DFT results

PBEsol run on Na2SnWO6 [R-3, #148] finished: calculated smallest direct gap = 3.053 eV
PBEsol run on MgHg3Zn2S6 [P3m1, #156], at the lattice parameters of CdHg3Zn2S6 finished: calculated band gap = 0.2 eV
rVV10 run on Mo2S3Te [P3m1], -1% uniaxial strain along [11-20] finished: volume = 20 Å³/atom
PET-MAD-S 1.6 (machine-learned potential) run on Li2CdSnS4 [Pmn21], +2.4% biaxial strain in the (001) plane finished: energy relative to the unstrained cell = 6.314 meV/atom, mean in-plane stress, positive in tension = 1.776 GPa
PET-OMat-S (machine-learned potential) run on Pd2NiSi6 [I4/mmm, #139] finished: volume = 15 Å³/atom
SevenNet-0 (machine-learned potential) run on Sr3HfPb2O9 [Cmmm] finished: lowest optical phonon at the zone centre (negative if imaginary) = -157.8 cm⁻¹
LDA run on iridium(IV) oxide (IrO2) [P4_2/mnm, #136] finished: density of states within about 0.2 eV of the Fermi level = 0.476 states/eV per atom
LDA run on Ga4Sb3P [P-43m, #215] (remark: doubtful: the gap is so narrow that the bands may be crossed or inverted) finished: calculated smallest direct gap = 0.149 eV
LAK run on WMoSe4, freestanding sheet, uniaxial strain of +3.6% in the sheet plane, transverse to the shortest primitive vector finished: electron affinity = 3.8 eV
LDA run on CuSn3O4 [P4mm, #99], under biaxial strain of +4.5% in the (100) plane finished: volume = 16 Å³/atom
PBE run on ruthenium diselenide (RuSe2) [Pnnm, #58] finished: bulk modulus = 129 GPa
r2SCAN run on diantimony trisulfide (Sb2S3), freestanding sheet, uniaxial strain of +2% in the sheet plane, transverse to the shortest primitive vector, no Poisson relaxation finished: mean electron effective mass = 0.22 m_e
PBE+D3(BJ) run on HfTiSe2Te2 [P3m1, #156], under biaxial strain of -0.5% in the (0001) plane finished: volume = 24 Å³/atom
PBE run on Zr4CdAlC2 [P-6m2], +1.5% biaxial strain in the (0001) plane, other dimensions held finished: mean distance to the nearest neighbour = 2.523 Å, shortest distance from Cd to its first shell of neighbours = 3.249 Å, longest distance from Cd to its first shell of neighbours = 3.371 Å
PBEsol run on TaNbO4, freestanding sheet finished: work function = 6.9 eV
PBEsol run on corundum-type gallium sesquioxide, 3 GPa finished: lattice constant a = 4.978 Å, lattice constant c = 13.37 Å, density = 6.510 g/cm³, mean distance to the nearest neighbour = 1.921 Å, shortest distance from O to its first shell of neighbours = 1.921 Å, longest distance from O to its first shell of neighbours = 2.068 Å; vs expt.: Ga2O3 (α (corundum type), R-3c) at ambient pressure: a = 4.979, c = 13.429 Å (297 K, X-ray diffraction); Ga2O3 (α, R-3c) at ambient pressure: density = 6480 kg/m³
PET-OMat-S (machine-learned potential) run on PdNiSi2 [Pmn2_1, #31] finished: lowest optical phonon at the zone centre (negative if imaginary) = 101.1 cm⁻¹
MACE-MPA-0 (machine-learned potential) run on VSiO4 [I4_1md, #109] (remark: without LO-TO splitting) finished: highest zone-center phonon frequency = 788 cm-1
PBEsol run on VTi3Si3Ge [Pm, #6] finished: volume = 14 Å³/atom
PBEsol run on InGa2As3 [Imm2, #44], under biaxial strain of +0.5% in the (010) plane finished: energy relative to the unstrained cell = 0.501 meV/atom, mean in-plane stress, positive in tension = 0.641 GPa
LAK run on Hf2Nb2Si3Ge [Pm] finished: density of states within about 0.2 eV of the Fermi level = 0.458 states/eV per atom
GW (G0W0@PBE) run on NaBiSeTe [P3m1] finished: calculated band gap = 1.1 eV
LDA run on Janus SnSSe, under biaxial strain of +1% in the (0001) plane finished: calculated smallest direct gap = 0.719 eV
PBE0@PBE run on 2H-carborundum, +1% equibiaxial strain in (0001), other strain components zero finished: calculated smallest direct gap = 5.563 eV; vs expt.: unstrained SiC (cubic, F-43m): smallest direct gap = 6.0 eV (300 K)
PBE+D3(BJ) run on In6Ga2Te3Se5 [Pm], -1% biaxial strain in the (001) plane finished: energy relative to the unstrained cell = 1.387 meV/atom, mean in-plane stress, positive in tension = -0.724 GPa
LDA run on PdAu [R-3m], +3.6% biaxial strain in the (10-10) plane finished: density of states within about 0.2 eV of the Fermi level = 0.640 states/eV per atom, mean Fermi velocity = 5.238 10⁵ m/s, energy relative to the unstrained cell = 25.59 meV/atom, mean in-plane stress, positive in tension = 7.687 GPa
r2SCAN run on TaCo2Al [P4/mmm, #123], ferromagnetic order finished: density of states within about 0.4 eV of the Fermi level = 0.350 states/eV per atom, spin polarisation near the Fermi level = 87.59 %, largest spin moment on one atom = 1.180 μB; vs expt.: TaCo2Al (Fm-3m): ordered moment = 0.75 μB (for Co)
SevenNet-0 (machine-learned potential) run on Zr2Ti2VN5 [R-3m, #166], under biaxial strain of +1.6% in the (0001) plane finished: volume = 11 Å³/atom
r2SCAN run on AlBAsSb [Pmm2, #25] finished: density of states within about 0.2 eV of the Fermi level = 0.035 states/eV per atom
PBEsol run on FeNi [Pmmn], on the lattice of PdNi (remark: doubtful) finished: mean Fermi velocity = 2.720 10⁵ m/s
PBE run on Mn6AuAlC2 [P4/mmm], on the lattice of Mn6CuAlC2 finished: density of states within about 0.2 eV of the Fermi level = 0.628 states/eV per atom, spin polarisation near the Fermi level = -11.03 %, largest spin moment on one atom = 2.864 μB
LDA run on Ti4TaNb2Al9 [Pmmm, #47], under biaxial strain of +3% in the (010) plane finished: volume = 16 Å³/atom